We ran HSE on the (11-20) facet of hexagonal SrRbCO3F [P-6m2] (7.9 Å slab) and found that its theoretical E_gap is 4.97 eV.

We ran LDA on ZrCl4 [P2/c] and found that its theoretical E_gap is 3.43 eV.

We ran PBE+D3(BJ) on a sheet of MoSeTe [R3m] (1 layer) and found that its theoretical E_gap is 1.36 eV.

We ran r2SCAN+D3(BJ) on the (11-20) surface of KO3Cl phase II [R3m] (8.6 Å film) and found that its theoretical E_gap is 5.82 eV. As measured, bulk KO3Cl (P21/m) has a band gap of 8.0 eV (reflection and photoemission yield spectra).

When a two-dimensional crystal of monoclinic ZrHf2S2Se4 [Cm] (layer number N = 1) is calculated with LDA, the theoretical E_gap is 0.66 eV.

We ran r²SCAN on tetragonal ordered Sc0.5Al0.5N [P4/mmm] and found that its theoretical E_gap is 1.11 eV.

When monoclinic HfSnS4 (hafnium tin sulfide) [P2/m] is calculated with HSE, the theoretical E_gap is 0.68 eV.

When a two-dimensional crystal of rhombohedral Sb2SeTe2 [R3m] (3L) is calculated with PBE+D4, the theoretical E_gap is 0.20 eV. Measurements on bulk Sb2SeTe2 (alloy, R-3m) find a band gap of 0.42 eV (98 K, FTIR).

We ran HSE06@PBE on monoclinic ordered Mg1.5Zn1.5Ga0.5Al1.5O6 [Cm] and found that its theoretical E_gap is 4.23 eV.

We ran HSE on the (11-20) facet of rhombohedral BeSnAs2 (beryllium tin arsenide) [R3m] (8.0 Å slab) and found that its theoretical E_gap is 0.93 eV.

When Sc4InN5 [I4/mmm] is calculated with GGA-PBEsol (remark: doubtful: the gap is so narrow that the bands may be crossed or inverted), the theoretical E_gap is 0.11 eV.

We ran PBE0 on monoclinic ordered In0.6Ga0.2Al0.2P0.4As0.6 [Cm] and found that its theoretical E_gap is 1.87 eV.

When MnPdGe [P-62m] is calculated with WC, the theoretical E_gap is 0.00 eV.

When the (100) surface of Ni2GaAs [Pmn21] (5.2 Å film) is calculated with GGA-PBE, the theoretical E_gap is 0.00 eV.

We ran LDA on the (11-20) facet of trigonal In2NP [P3m1] (3.9 Å slab) and found that its theoretical E_gap is 1.43 eV.

We ran GGA-PBEsol on monoclinic Co4W4B2AsP [Pm] and found that its theoretical E_gap is 0.00 eV.